Within HSE06, Sr4Se2BrCl3 (space group Cm) (on the lattice of Sr4Te2BrCl3) is found to have a calculated band gap of 4.14 eV.
Within PET-MAD-S 1.6 (machine-learned potential), Cd2Hg2S3Se (space group C2) is found to have a volume of 26.6 Å³ per atom.
Within PBEsol, Be4Se3O (space group P-43m) is found to have a volume of 13.9 Å³ per atom.
Within optB88-vdW, Sr2CN2F2 (space group P-3m1) (-1% uniaxial strain along [1-100]) is found to have a volume of 16.8 Å³ per atom.
Al2Co3InIr3Sc3 (space group Imm2) was studied in WC, where its density of states within about 0.4 eV of the Fermi level equals 0.390 states/eV per atom.
W3N (space group P6322) was studied in HSE06, where its density of states within about 0.2 eV of the Fermi level equals 0.393 states/eV per atom.
Within SevenNet-0 (machine-learned potential), Li3S3SbTe (space group R3m) is found to have a shear modulus (Hill average) of 4.18 GPa, a Young's modulus (Hill average) of 10.94 GPa, an elastic constant C11 of 14.90 GPa, an elastic constant C12 of 5.81 GPa, an elastic constant C13 of 7.66 GPa and an elastic constant C33 of 13.90 GPa.
Within HSE06, Ga2SeSi (space group I-42d) (-1% biaxial strain in the (100) plane) is found to have a calculated smallest direct gap of 1.882 eV.
Within r²SCAN, Ag3As6C6Co (space group P-31m) (remark: doubtful: two programs disagree under PBEsol) is found to have a lattice constant a of 7.359 Å.
Within rev-vdW-DF2, STeW (space group C2/m) is found to have a density of states within about 0.2 eV of the Fermi level of 0.334 states/eV per atom.
Within HSE06, Au2In2Se3Te (space group C2) is found to have an energy of formation of -0.38 eV per atom.
Within PBEsol, F2Lu2OSe (space group R-3m) (-2% biaxial strain in the (11-20) plane) (remark: without LO-TO splitting) is found to have a top optical phonon of 549 cm⁻¹.
AlAsIn2P2 (space group I-4m2) (at 3 GPa) was studied in SG4, where its volume equals 23.4 Å³ per atom.
Within PBEsol, InAlWO6 (space group P-31c) (+1% biaxial strain in the (0001) plane) (remark: without LO-TO splitting) is found to have a top optical phonon of 798 cm⁻¹.
Within r²SCAN+rVV10, BiSc3SeTe5 (space group Cm) (remark: doubtful) is found to have a mean electron mass of 0.68 electron masses.
Sc2InAlN4 (space group P2/m) (+1.2% uniaxial strain along [100]) was studied in HSE06, where its calculated smallest direct gap equals 2.728 eV.
Within PBEsol, Cs2ScO6Cl (space group Fm-3m) (remark: without LO-TO splitting) is found to have a top optical phonon of 411 cm⁻¹.
BaSrPt2As2 (space group P-3m1) was studied in r²SCAN, where its energy of formation equals -1.15 eV per atom.
hexagonal indium(III) nitride (-2.4% uniaxial strain along [11-20]) was studied in LDA, where its volume equals 15.0 Å³ per atom. Measurements on unstrained InN (P63mc) find a volume of 15.39 Å³/atom (diffraction).
BiCl6InK2 (space group R3) (+3.38% shear strain between [11-20] and [0001]) was studied in r²SCAN, where its lowest optical phonon at the zone centre (negative if imaginary) equals 44.11 cm⁻¹, its mean electronic relative permittivity equals 3.384 and its long-wavelength refractive index (mean over directions) equals 1.839.
Within PBEsol, CrHf4W (space group P4/mmm) is found to have a transverse speed of sound in a polycrystal of 1.711 km/s and an elastic Debye temperature of 216.6 K.
Al3Ga2InN6 (space group Cm) was studied in PBEsol, where its volume equals 11.5 Å³ per atom.
F2N2Zn (space group C2/m) (at 0.5 GPa) was studied in SevenNet-l3i5+D3(BJ) (machine-learned potential), where its lowest optical phonon at the zone centre (negative if imaginary) equals 28.39 cm⁻¹.
S2Sb2SnTe2 (space group R3m) was studied in sX-LDA (remark: doubtful: the gap is so narrow that the bands may be crossed or inverted), where its calculated smallest direct gap equals 0.164 eV.
Within PBEsol, Rb4HgP2 (space group R-3m) is found to have an energy of formation of -0.35 eV per atom.
Within PBEsol, Ag4InO8Y3 (space group R-3m) is found to have a volume of 15.8 Å³ per atom.
BaGa2LaO6 (space group Fm-3m) was studied in r²SCAN, where its volume equals 12.2 Å³ per atom.
Ag3NbSeTe3 (space group R3m) was studied in PET-OMat-S (machine-learned potential), where its shear modulus (Hill average) equals 14.98 GPa, its Young's modulus (Hill average) equals 40.20 GPa, its elastic constant C11 equals 54.41 GPa, its elastic constant C12 equals 23.27 GPa, its elastic constant C13 equals 35.53 GPa and its elastic constant C33 equals 118.5 GPa.
AlAsC2Hf4 (space group P-6m2) (on the lattice of Hf4SnC2As) was studied in PBEsol, where its resistivity at 300 K equals 27.3 μΩ cm.
chalcopyrite magnesium silicon arsenide (space group I-42d) was studied in r²SCAN, where its bulk modulus equals 66 GPa.
Within HSE12s, ordered Sc0.75Al0.25N (space group I4/mmm) (at 10 GPa) is found to have a calculated band gap of 1.50 eV.
Ca2S3Sr (space group P-3m1) was studied in MACE-MPA-0+D3(BJ) (machine-learned potential), where its energy of formation equals -2.32 eV per atom.